When AlGeS₂ (space group #166) is calculated with AM05, the volume per atom is 19 Å³/atom. We ran HSE on intermetallic Pt₉CdIn₂ (space group #164) and found that its volume per atom is 16 Å³/atom. When Ba2Al3InO8 (space group P3) is calculated with MACE-MPA-0 (machine-learned potential), the E_f is -2.9 eV/atom. When magnesium zirconium oxide (Mg₂Zr₃O₈) (space group #12) is calculated with SevenNet-0 (machine-learned potential), the G_VRH is 36.17 GPa, the Hill-averaged Young's modulus is 97.80 GPa, the Voigt-Reuss-Hill Poisson ratio ν_VRH is 0.352, the longitudinal sound velocity v_l (polycrystalline) is 6.064 km/s, the polycrystalline shear wave velocity is 2.900 km/s and the θ_D from elastic constants is 409.1 K. When Mg₂S₃TeZn₂ (space group #156) is calculated with GW (G₀W₀@HSE06), the calculated smallest valence-to-conduction band gap at the same k-point is 1.888 eV. When intermetallic Mg₂ZrRh₄In (space group #123) is calculated with PET-OMat-S (machine-learned potential), the volume per atom is 16 Å³/atom. We ran GGA-PBEsol on SnGe (space group Pmna) (-1% uniaxial strain along [010]) and found that its volume per atom is 28 Å³/atom. We ran EAM (force field) on intermetallic TaCuCo₄ (space group #216) and found that its lowest zone-center optical phonon frequency (negative if imaginary) is -45.88 cm⁻¹. When Zr4Rh4As3P (space group P-43m) is calculated with GGA-PBEsol, the E_f is -1.0 eV/atom. When indium aluminum antimonide (InAlSb₂) (space group #59) is calculated with HSE (remark: doubtful: it relaxed to a cell whose proportions differ from the given one's by over 8%), the E_f is 0.0 eV/atom. When intermetallic RuNi₂Cu (space group #187) (-2.25% uniaxial strain along [1-100]) is calculated with GGA-PBEsol, the electronic DOS in a window of about ±0.2 eV centered on the Fermi energy is 1.093 states/eV per atom, the average Fermi velocity is 3.141 10⁵ m/s, the free-carrier plasma energy averaged over all directions is 6.079 eV, the orientation-averaged ρλ product is 6.291 10⁻¹⁶ Ω m², the strain-induced change in total energy is 4.733 meV/atom and the longitudinal stress in uniaxial tension (+) or compression (−) is -6.070 GPa. We ran SevenNet-0 (machine-learned potential) on CrB-type niobium monoboride (space group #63) (+1.6% biaxial strain in the (001) plane) (remark: without LO-TO splitting) and found that its top zone-centre optical mode is 573 cm⁻¹. When lanthanum palladium zinc oxide (La₂PdZnO₆) (space group #148) is calculated with GGA-PBEsol, the unit-cell parameter a is 5.655 Å, the lattice constant c is 13.16 Å, the mass per unit volume is 7.456 g/cc and the ⟨d_NN⟩ is 2.076 Å. We ran HSE on ZrNiCuSi2 (space group I-4m2) and found that its bulk modulus K is 170 GPa. When CsNbO₃ (cesium niobate) (space group #160) is calculated with LDA, the static ε_r is 18. When barium zinc germanide (BaZnGe) (space group #194) is calculated with HSE, the electronic DOS in a window of about ±0.2 eV centered on the Fermi energy is 0.114 states/eV per atom. We ran HSE on ClF₂Li (space group #12) and found that its calculated E_g is 3.7 eV. When intermetallic HfRuNiZn (space group #47) is calculated with GGA-PBEsol, the electronic DOS in a window of about ±0.2 eV centered on the Fermi energy is 0.199 states/eV per atom, the average Fermi velocity is 4.458 10⁵ m/s, the G_VRH is 79.25 GPa, the Hill-averaged Young's modulus is 208.7 GPa, the free-carrier plasma energy averaged over all directions is 3.007 eV and the orientation-averaged ρλ product is 29.62 10⁻¹⁶ Ω m². When barium lanthanum hafnium oxide (BaLa₂HfO₆) (space group #146) (on the lattice of SrLa2HfO6) is calculated with GGA-PBEsol, the static ε_r is 17. When InCl (indium(I) chloride) (space group #194) is calculated with PET-OMat-S (machine-learned potential) (remark: without LO-TO splitting), the top zone-centre optical mode is 81 cm⁻¹. When copper manganese indium telluride (CuMn₂InTe₄) (space group #121) is calculated with r2SCAN+rVV10, the E_f is -0.4 eV/atom. We ran PBEsol0+SOC on silver scandium indium sulfide (Ag₂ScInS₄) (space group #82) (+3.6% shear strain between [001] and [100]) and found that its calculated E_g is 3.2 eV. We ran PBEsol+DMFT on CaNNi₂Si₂ (space group #139) and found that its calculated E_g is 0.0 eV. When intermetallic PtNi (space group #166) (+1% biaxial strain in the (11-20) plane) is calculated with HSE, the net spin moment is 0.6 μB/atom. Measurements on unstrained Ni0.5Pt0.5 (alloy, Fm-3m) find a saturation moment per atom of 0.22 μB (average moment per atom).